Simulation summary

CaScSeS (R3m) | HSE06 hybrid DFT | theoretical band gap: 0.00 eV
cubic Co2Mg (Fd-3m) | LDA+SOC | theoretical band gap: 0.00 eV
tetragonal HfRb4Se4 (I-42m), (001)-plane biaxial strain: +2.25%, cell clamped out of plane | GLLB-SC | theoretical band gap: 5.38 eV
tetragonal In2Zn5S8 (I-4m2) | HSE06 hybrid DFT | theoretical band gap: 2.66 eV [lab value: In2Zn5S8 (hexagonal): band gap 2.84 eV]
monoclinic Al4N3P (Cm) | WC | theoretical band gap: 0.26 eV
trigonal Pu2O3 (P-3m1) | HSE06 hybrid DFT (remark: doubtful) | theoretical band gap: 0.00 eV
Rb2MnF6 (P63mc), spins alternating (0001) planes | r2SCANh | theoretical band gap: 4.99 eV
YTaO4 (Cmc21), on the lattice of BiTaO4 | HSE06 hybrid DFT | theoretical band gap: 4.93 eV [lab value: unstrained YTaO4 (P2/c): band gap 5.1 eV (powder, absorption edge and luminescence excitation)]